Task: estimate the r2SCAN meta-GGA result for Tb3Cu4Si4 (Immm).
Answer: bulk modulus K 115 GPa

Q: What does r2SCAN meta-GGA give for Ca3YRh8 (R3m)?
A: The mean atoms-in-molecules (AIM) charge on Ca is 1.33 e, the mean atoms-in-molecules (AIM) charge on Y is 1.71 e and the mean atoms-in-molecules (AIM) charge on Rh is -0.71 e.

Q: What does r2SCAN+rVV10 shifted to the HSE06 gap give for molybdenum ditelluride (MoTe2) (P-6m2)?
A: The long-wavelength limit of the optical refractive index n_∞ is 3.62, the high-frequency dielectric constant ε_∞ is 13.1, the n(589 nm) is 4.94, the birefringence Δn at long wavelengths is 0.938, the Δn(589 nm) is 2.032 and the absorption threshold for vertical transitions at α = 1 μm⁻¹ is 1.49 eV.
In experiments on MoTe2 (2H, P63/mmc), the refractive index is 4.84 (at 1550 nm, in the basal plane, spectroscopic ellipsometry) and the electronic permittivity is 8.4 (along c, 77 K, derived from reflectance at 1.6 um, liquid-nitrogen temperature). In experiments on MoTe2 (P63/mmc), the size of the birefringence is 1.54 (roughly, negative, for light of 1,550 nm, by spectroscopic ellipsometry, on exfoliated multilayer flakes).

Q: What does r2SCAN meta-GGA give for VAu2 (Immm)?
A: The per-atom electron population of the occupied V(3d) states is 3.9, the E_F-referenced center of mass of the occupied V 3d partial DOS is -1.49 eV, the per-atom electron population of the occupied Au(5d) states is 9.7 and the E_F-referenced center of mass of the occupied Au 5d partial DOS is -4.91 eV.

Q: What does r2SCAN meta-GGA give for Sr3CeNp2N6 (C2/m)?
A: The mean atoms-in-molecules (AIM) charge on Sr is 1.42 e, the mean atoms-in-molecules (AIM) charge on Ce is 1.97 e, the mean atoms-in-molecules (AIM) charge on Np is 2.09 e and the mean atoms-in-molecules (AIM) charge on N is -1.74 e.

Task: estimate the r2SCAN meta-GGA result for CsReOF6 (P21/c).
Answer: bulk modulus K 15 GPa

Task: estimate the r2SCAN+U shifted to the HSE06 gap result for NaCe2TaO6 (P21/c).
Answer: absorption threshold for vertical transitions at α = 1 μm⁻¹ 3.85 eV, calculated energy difference ΔE (absorption onset minus band gap) 0.32 eV, absorption threshold for vertical transitions at α = 10 μm⁻¹ 6.69 eV, 589 nm absorption coefficient due to k-conserving transitions 0.00 per μm and ideal PCE at 0.5 μm absorber thickness (direct transitions only) 0.4 %

Q: What does r2SCAN meta-GGA give for HfRh4Ga3 (P4/mmm)?
A: The average QTAIM atomic volume of Hf is 11.9 Å3, the average QTAIM atomic volume of Rh is 17.1 Å3 and the average QTAIM atomic volume of Ga is 11.7 Å3.

Task: estimate the r2SCAN+U result for Na4Ni3MnO8 (C2/m).
Answer: energy above the convex hull 10 meV atom⁻¹ and mass density 4.70 g/cm^3

Task: estimate the r2SCAN+rVV10 result for CsCeCuS3 (Cmcm).
Answer: rigidity modulus 23.4 GPa, E 58.0 GPa, ν 0.24, mass density 4.55 g/cm^3, hydrostatic bulk modulus 34.6 GPa and universal anisotropic index 1.0

Task: estimate the r2SCAN meta-GGA result for PdInGa2 (Cmcm).
Answer: electric field gradient V_zz at Pd -3.13 ×10²¹ V/m², (V_xx − V_yy)/V_zz at the Pd site 0.62, size of the Pd NMR quadrupolar coupling C_Q 49.9 MHz, highest pure quadrupole resonance frequency of palladium 14.1 MHz, electric field gradient V_zz at In -16.0 ×10²¹ V/m² and (V_xx − V_yy)/V_zz at the In site 0.96

Q: What does r2SCAN meta-GGA give for V6MoIr (Amm2)?
A: The average QTAIM atomic volume of V is 11.3 Å3, the average QTAIM atomic volume of Mo is 17.8 Å3 and the average QTAIM atomic volume of Ir is 22.1 Å3.

Q: What does r2SCAN+U give for Na2NiGaF7 (Imma)?
A: The band gap pressure coefficient is 17.9 meV/GPa, the calculated dE_g/d ln V is -1.24 eV, the calculated dE_g^dir/d ln V is -1.24 eV, the volume dependence of the magnetic moment, ∂ln m/∂ln V is -0.02 and the hydrostatic bulk modulus is 69.2 GPa.

Q: What does r2SCAN meta-GGA give for Mn2Ni4GaAl (P4/mmm)?
A: The average QTAIM atomic volume of Mn is 10.8 Å3, the average QTAIM atomic volume of Ni is 13.9 Å3, the average QTAIM atomic volume of Ga is 12.4 Å3 and the average QTAIM atomic volume of Al is 6.3 Å3.

Task: estimate the r2SCAN+rVV10 result for La4AuAsTe2 (P2/m).
Answer: electric field gradient V_zz at As 1.45 ×10²¹ V/m², (V_xx − V_yy)/V_zz at the As site 0.40, size of the As NMR quadrupolar coupling C_Q 10.9 MHz and highest pure quadrupole resonance frequency of arsenic 5.61 MHz

Task: estimate the r2SCAN meta-GGA result for Hf5Si3N (P63/mcm).
Answer: real part of the relative permittivity at 633 nm 8.1 and Im(ε) at 633 nm 18

Task: estimate the r2SCAN meta-GGA result for Cr2C (P-31m).
Answer: solar absorptance of an opaque sample 42 %, visible light transmittance of a 10 nm film 16 % and average interband contribution to Im(ε) in the 800–2500 nm range 38

Q: What does r2SCAN meta-GGA give for MgZnGa (C2/m)?
A: The unscreened Drude ħω_p is 6.96 eV, the lowest bare plasma energy over all polarisations is 6.61 eV, the first (lowest) plasmon energy is 13.05 eV, the −ε_1/ε_2 at 633 nm is 0.15, the solar absorptance of an opaque sample is 27 % and the visible light transmittance of a 10 nm film is 8 %.

Q: What does HSE06 hybrid DFT give for Tl3Np2PuSe6 (C2/m)?
A: The calculated minimum vertical gap between the valence and conduction bands is 1.97 eV.

Task: estimate the r2SCAN meta-GGA result for Sr2Ir3ZnSn4 (P-4m2).
Answer: orbital-resolved DOS at E_F for Sr 4d (eV⁻¹ per Sr atom) 0.53, orbital-resolved DOS at E_F for Ir 5d (eV⁻¹ per Ir atom) 0.77, orbital-resolved DOS at E_F for Zn 3d (eV⁻¹ per Zn atom) 0.013, orbital-resolved DOS at E_F for Sn 5s (eV⁻¹ per Sn atom) 0.044 and orbital-resolved DOS at E_F for Sn 5p (eV⁻¹ per Sn atom) 0.50

Q: What does r2SCAN meta-GGA give for SmNi2Ge2 (I4/mmm)?
A: The mean atoms-in-molecules (AIM) charge on Sm is 1.60 e, the mean atoms-in-molecules (AIM) charge on Ni is -0.33 e and the mean atoms-in-molecules (AIM) charge on Ge is -0.46 e.

Task: estimate the r2SCAN meta-GGA result for Ba8Ca2Mg (C2/m).
Answer: per-atom electron population of the occupied Ba(5p) states 6.0 and E_F-referenced center of mass of the occupied Ba 5p partial DOS -14.60 eV

Q: What does r2SCAN meta-GGA give for SrIrO3 (C2/c)?
A: The ρλ figure of merit along the worst transport axis is 167 ×10⁻¹⁶ Ω m².

Q: What does r2SCAN+rVV10 give for RbNbBr3Cl3 (R3m)?
A: The chlorine 3p band centre (filled states only, valence band top at zero) is -2.25 eV.

Q: What does r2SCAN meta-GGA give for MnAu5Bi (P4/mmm)?
A: The average QTAIM atomic volume of Mn is 11.0 Å3, the average QTAIM atomic volume of Au is 20.7 Å3 and the average QTAIM atomic volume of Bi is 26.8 Å3.

Task: estimate the r2SCAN meta-GGA result for ScHf3Al8 (P3m1).
Answer: atomic volume 17.3 Å³/atom

Q: What does r2SCAN meta-GGA give for Nb2W3Mo (Cmmm)?
A: The interband contribution to ε_2 at 0.5 eV is 30, the interband contribution to ε_2 at 0.75 eV is 31, the interband contribution to ε_2 at 1 eV is 29, the interband contribution to ε_2 at 1.25 eV is 32, the interband contribution to ε_2 at 1.5 eV is 30 and the interband contribution to ε_2 at 2 eV is 22.

Task: estimate the r2SCAN meta-GGA result for Mn2FeGeN (P4/mmm).
Answer: iron site moment 2.40 μB and nitrogen site moment 0.03 μB

Task: estimate the r2SCAN meta-GGA result for Y6Ru5Rh (Immm).
Answer: shortest Y–Ru distance 2.92 Å and shortest Y–Rh distance 2.95 Å

Q: What does r2SCAN+U+rVV10 shifted to the HSE06 gap give for Ga2VBr8 (C2/m)?
A: The refractive index along the b axis at 589 nm is 1.88, the refractive index at 589 nm for light polarized at 39° to a is 1.96 and the n(589 nm) at 36° from c is 1.99.

Q: What does r2SCAN meta-GGA give for LaNi5Zn7 (Imm2)?
A: The interband contribution to ε_2 at 0.5 eV is 115, the interband contribution to ε_2 at 0.75 eV is 62, the interband contribution to ε_2 at 1 eV is 43, the interband contribution to ε_2 at 1.25 eV is 29, the interband contribution to ε_2 at 1.5 eV is 23 and the interband contribution to ε_2 at 2 eV is 20.

Task: estimate the r2SCAN+rVV10 result for C19H17NO3 (P-1).
Answer: ΔE(VB1–VB2) 0.07 eV